Calculated properties

When TaScN [P4/nmm, No. 129] is calculated with DFT (r2SCAN), the bulk modulus B0 is 202 GPa.

When Th2N2Po [I4/mmm, No. 139] is calculated with HSEsol, the calculated smallest direct gap is 2.02 eV, the calculated Eg (with SOC) is 1.19 eV, the ρ is 10.57 g/cc and the E_hull (compound itself excluded from the hull) is -372 meV per atom.

When Ge5O25As6 [R-3, No. 148] is calculated with DFT (r2SCAN), the bulk modulus B0 is 64 GPa.

When SrCa2GeS4 [P21/c] is calculated with DFT (r2SCAN), the ρ is 3.15 g/cc, the E_hull (compound itself excluded from the hull) is 73 meV per atom and the cohesive energy (E_coh) is 4.58 eV/atom.

When the (111) face of spinel Rh2MnO4 is calculated with DFT (r2SCAN) (remark: on (111), next to Rh), the energy of dissociatively adsorbed H2 with adjacent fragments, using the r²SCAN functional is -1.19 eV.

When Cd2HgSrGeS6 [Cc, No. 9] is calculated with hybrid DFT (HSE06), the calculated bandgap is 2.75 eV.

When Y4C3 [I-43d, No. 220] is calculated with DFT (r2SCAN), the E_f is -0.39 eV/atom.

We ran r²SCAN+rVV10 on InZn4NaK2F12 [Imm2, No. 44] and found that its bulk modulus B0 is 81 GPa.

We ran DFT (r2SCAN) on the (1-10) surface of Ag8CuMg15Ga7TiS32 [P1] and found that its surface energy per unit area is 0.58 J m⁻².

When AgHgVO4 [Fdd2] (gap: HSE06, wavelength: 355, thickness: 500) is calculated with an independent-particle absorption spectrum (r²SCAN, shifted to HSE06's gap), the calculated optical absorption edge minus bandgap is 0.12 eV, the 355 nm refractive index is 2.48 and the 355 nm birefringence is 0.478.

We ran DFT (r2SCAN) on the (131) face of PdZn4O6 [C2/m, No. 12] and found that its surface energy per unit area is 0.87 J m⁻².

We ran an optimally tuned hybrid (PBE-based) on AlP (aluminum monophosphide) [P2/m, No. 10] and found that its calculated difference between the minimum direct gap and the fundamental gap with the optimally tuned hybrid functional is 0.10 eV, its tuned short-range Hartree–Fock exchange fraction is 31.4 % and its mean-square spread of the Wannier orbital chosen for optimal tuning is 2.82 Å².

When PrPaO4 [I41/amd] is calculated with DFT (r2SCAN) (remark: 4f moments left out), the magnetization M is 0.00 μB per atom.

When Nb2Zr2SrBa3O12 [P-3, No. 147] is calculated with hybrid DFT (HSE06), the calculated smallest direct gap is 2.08 eV.

When a neutral Ti vacancy in Ti2GeSi3 [Pmmn] is calculated with DFT (r2SCAN), the total magnetic moment change ΔM upon vacancy formation is 0.00 μB.

We ran DFT (r2SCAN) on Al8CO4N4 [P1, No. 1] and found that its magnetization M is 0.00 μB per atom.

We ran DFT (r2SCAN) on HfMgB3 [R-3m, No. 166] and found that its G-modulus is 104 GPa and its modulus of elasticity in tension is 255 GPa.

When V2PdO6 [C2/c, No. 15] is calculated with r²SCAN+U+rVV10, the volume is 13.6 Å3/atom.

We ran DFT (r2SCAN) on PdNi8Nb3 [I4/mmm, No. 139] and found that its calculated bandgap is 0.00 eV.

When the (111) face of PdBa2GeSi2 [Pmm2, No. 25] is calculated with RPBE (remark: on the Si side of (111), with the saddle 0.35 eV below the gas), the activation barrier Ea for dissociating gaseous H2O on the surface, calculated with the RPBE functional is 0.00 eV.

When SnTiO3 [R-3, No. 148] is calculated with hybrid DFT (HSE06), the calculated smallest direct gap is 3.06 eV, the calculated Eg (with SOC) is 2.57 eV, the ρ is 4.11 g/cc and the E_hull (compound itself excluded from the hull) is 7 meV per atom. Experimentally, it has a band gap of 1.82 eV (powder, diffuse reflectance).

We ran hybrid DFT (HSE06) on MgTa2O6 (magnesium ditantalate) [I41/amd, No. 141] and found that its calculated smallest direct gap is 4.36 eV, its ρ is 6.95 g/cc and its E_hull (compound itself excluded from the hull) is 46 meV per atom. In experiments on MgTa2O6 (P42/mnm), the optical gap is 4.28 eV (at an unstated temperature, from the absorption edge in transmission, on a single crystal).

We ran hybrid DFT (HSE06) on Zn23Be2S24 [P1] and found that its calculated bandgap is 2.76 eV.

We ran DFT (r2SCAN) on Hf3NaN4 [P63/mmc, No. 194] and found that its bulk modulus B0 is 167 GPa.

We ran DFT (r2SCAN) on VNbO4 [Cmmm, No. 65] and found that its magnetization M is 0.00 μB per atom.

When NiSrLi [P-62m, No. 189] is calculated with DFT (r2SCAN), the E_f is 0.18 eV/atom.

We ran DFT (r2SCAN) on Si2O3 [R-3c] and found that its ρ is 2.27 g/cc, its E_hull (compound itself excluded from the hull) is 133 meV per atom and its cohesive energy (E_coh) is 6.16 eV/atom.

We ran r²SCANh on chalcopyrite SnMgP2 and found that its calculated bandgap is 2.29 eV.

When the (112) face of Hf2Sb [I4/mmm, No. 139] is calculated with DFT (PBEsol), the surface energy per unit area is 1.41 J m⁻².

We ran DFT (r2SCAN) on L12 Mn3Ge [Pm-3m] and found that its E_f is -0.13 eV/atom.

When V9S16 [C2/m, No. 12] is calculated with DFT (r2SCAN), the weighted surface energy of the Wulff shape is 0.19 J m⁻², the percentage of total facet area from the dominant form in the equilibrium morphology is 54 %, the degree of flatness of the equilibrium particle shape is 2.06, the equilibrium crystal shape (ECS) elongation is 1.45, the sphericity of the equilibrium crystal shape is 0.76 and the formation energy of a 5 nm nanoparticle is -1.043 eV/atom.

When Re6C3N [P-6m2] (no spin) is calculated with DFT (r2SCAN), the ρ is 17.39 g/cc, the cohesive energy (E_coh) is 7.31 eV/atom and the N(EF) is 0.287 per eV per atom.